Experiment gives unstrained CoFe (Pm-3m) a saturation moment per atom of 2.5 μB (0 K).
Task: estimate the GGA-PBE result for B2 CoFe [No. 221] (biaxially strained by +1% in the (001) plane).
Answer: net magnetic moment μ 2.3 μB/atom

Task: estimate the r²SCAN result for VOSe [No. 65].
Answer: net magnetic moment μ 0.3 μB/atom

Q: What does RPBE give for CoRh [No. 123] (pressure: 6 GPa)?
A: The net magnetic moment μ is 0.9 μB/atom.

Q: What does GGA-PBE give for Cr2MnB2 [Pnnm]?
A: The net magnetic moment μ is 0.0 μB/atom.

Q: What does LDA+U give for FeTaO2S2 [No. 10] (constrained to the FeTaO2Se2 lattice)?
A: The net magnetic moment μ is 0.0 μB/atom.

Q: What does r²SCAN give for AlCoO3 [No. 221]?
A: The net magnetic moment μ is 0.0 μB/atom.

Task: estimate the DFT-LDA result for KMoAl2F6 [No. 225].
Answer: net magnetic moment μ 0.3 μB/atom

Q: What does GGA-PBEsol give for CsCl-type MnHg [No. 221] (remark: not the ground state)?
A: The net magnetic moment μ is 1.9 μB/atom.

Q: What does revPBE give for Mn3GaN [Pm-3m]?
A: The net magnetic moment μ is 0.6 μB/atom.

Q: What does DFT-LDA give for Mn7FeNi8 [No. 69]?
A: The net magnetic moment μ is 2.1 μB/atom.

Task: estimate the GGA-PBE result for MoWO5 [No. 51].
Answer: net magnetic moment μ 0.2 μB/atom

Task: estimate the PW91+U result for Sr2GaMnO5F [No. 47] ([100], [001] shear strain component = +4.5%) (remark: not the ground state).
Answer: net magnetic moment μ 0.3 μB/atom

Q: What does GGA-PBEsol give for CoAs [P63mc]?
A: The net magnetic moment μ is 0.1 μB/atom.

Task: estimate the GGA-PBE result for L10 AuNi.
Answer: net magnetic moment μ 0.2 μB/atom

Task: estimate the GGA-PBEsol result for MgTiCl3 [No. 63] (constrained to the MgZrCl3 lattice).
Answer: net magnetic moment μ 0.5 μB/atom

Q: What does r²SCAN give for La3FeAl2O9 [P4/mmm] (remark: doubtful: the k-mesh, or the interpolation on it, may be too coarse)?
A: The net magnetic moment μ is 0.3 μB/atom.

Q: What does GGA-PBE give for Fe3Al3S4O4 [R3m]?
A: The net magnetic moment μ is 0.7 μB/atom.

Task: estimate the HSEsol result for Ce2ScLuO6 [P3m1].
Answer: net magnetic moment μ 0.2 μB/atom

Q: What does LAK give for Ba2TiVO6 [P4/mmm] (+3% uniaxial strain along [001])?
A: The net magnetic moment μ is 0.1 μB/atom.

Task: estimate the GGA-PBEsol result for CoPt2Cu2 [R3m] (+3% uniaxial strain along [11-20], other dimensions held).
Answer: net magnetic moment μ 0.4 μB/atom

Q: What does r²SCAN give for Sr3MnRuO6 [No. 167]?
A: The net magnetic moment μ is 0.3 μB/atom.

Task: estimate the WC result for Fe5CoB6 [Amm2] (+1.2% biaxial strain in the (100) plane).
Answer: net magnetic moment μ 0.6 μB/atom

In experiments on unstrained Fe0.25Co0.25Ni0.25Pt0.25 (alloy, Fm-3m), the saturation moment per atom is 1.456 μB (50 K, isothermal magnetization curve).
Task: estimate the DFT-LDA result for FeCoPtNi [Pmmm] (-2.4% biaxial strain in the (010) plane).
Answer: net magnetic moment μ 1.3 μB/atom

Task: estimate the GGA-PBE result for MnHfSi [No. 63].
Answer: net magnetic moment μ 0.4 μB/atom